DFT results

According to PBEsol, InAlSb2 (P3m1) (under uniaxial strain of +0.75% in the [11-20] direction) has a lowest optical phonon at the zone centre (negative if imaginary) of 35.27 cm⁻¹. At the r2SCAN level, GaAlAsBi (I212121) (-1% biaxial strain in the (001) plane) shows a lattice constant a of 5.957 Å, a lattice constant b of 5.963 Å, a lattice constant c of 12.04 Å, a density of 5.911 g/cm³, a mean distance to the nearest neighbour of 2.534 Å and a shortest distance from Al to its first shell of neighbours of 2.470 Å. According to PBE, Ag3PO4 (C2/c) ((010) in-plane biaxial strain of -1%) has a longest distance from P to its first shell of neighbours of 1.568 Å and a strain normal to the (010) plane of 1.366 %. According to r2SCAN, WNbC (P3m1) has a density of states within about 0.2 eV of the Fermi level of 0.350 states/eV per atom and a mean Fermi velocity of 6.581 10⁵ m/s. At the HSE06@PBE level, TlGaTe2 (I4/mcm) (-4.5% uniaxial strain along [001]) shows a calculated smallest direct gap of 0.551 eV. At the PBE+D3(BJ) level, In2TeP (Imma) shows a density of states within about 0.2 eV of the Fermi level of 0.203 states/eV per atom. According to GFN1-xTB (tight binding), TaMo3S6Se2 (Pm) (+2% biaxial strain in the (001) plane) has a volume of 18 Å³/atom. According to PBEsol, a two-dimensional crystal of Bi2Te3 has a calculated band gap of 0.9 eV. At the Tersoff (force field) level, CSi3 (P3m1) (under uniaxial strain of -1.2% in the [0001] direction) shows a volume of 14 Å³/atom. At the BLYP level, TiGeO4 (F-43m) (remark: without LO-TO splitting) shows a highest zone-center phonon of 970 cm-1. According to MS2, CsLi3S2 (P-3m1) has a volume of 33 Å³/atom. At the PBEsol level, ZrO2 (P42/nmc) (+1.5% uniaxial strain along [001]) (remark: without LO-TO splitting) shows a highest zone-center phonon of 639 cm-1. In the lab, unstrained ZrO2 (tetragonal, P42/nmc) shows a highest zone-centre phonon of 648 cm⁻¹ (powder, Raman spectroscopy). According to PBEsol, HfZr3O8 (P-42m) ((001) in-plane biaxial strain of +2%) has a static dielectric constant of 178. According to HSE06, La3AgSiS7 (P6_3) ((0001) in-plane biaxial strain of -1.5%, no out-of-plane cell relaxation) has a calculated band gap of 2.9 eV. At the PBEsol level, ZnSiO3 (Ibam) shows a longest distance from O to its first shell of neighbours of 1.632 Å. According to r2SCAN+rVV10, Ge2BiSbTe5 (R3m) has a formation energy of -0.1 eV/atom. According to PBE+U, MgVCrO4 (C2/c) has a formation energy of -2.7 eV/atom. At the PBEsol level, ErCoAgB2 (I-4m2) shows a formation energy of -0.1 eV/atom. At the PBE level, B2 MgRh (remark: doubtful) shows a density of states within about 0.2 eV of the Fermi level of 0.640 states/eV per atom and a mean Fermi velocity of 5.753 10⁵ m/s. According to HSE06, a two-dimensional crystal of PtPdSe2S2 (ε_biax = +1.6% in plane) has an electron affinity of 4.3 eV. According to rev-vdW-DF2, GaB3N2P2 (P3m1) (using the AlB3N2P2 cell parameters) has an electron effective mass of 0.34 m_e. At the SevenNet-0+D3(BJ) (machine-learned potential) level, PbBi2ZrO6 (R3) (R3-ordered, unlike-pair fraction 40%) shows a volume of 16 Å³/atom. According to PBEsol, Ru3Ni (P-6m2) (+1% biaxial strain in the (0001) plane) has a density of states within about 0.2 eV of the Fermi level of 0.966 states/eV per atom, a mean Fermi velocity of 4.160 10⁵ m/s, an energy relative to the unstrained cell of 4.899 meV/atom and a mean in-plane stress, positive in tension of 6.221 GPa. According to PBE, HfZr3Au6In6 (I-42m) (-1.6% biaxial strain in the (001) plane) has a volume of 20 Å³/atom.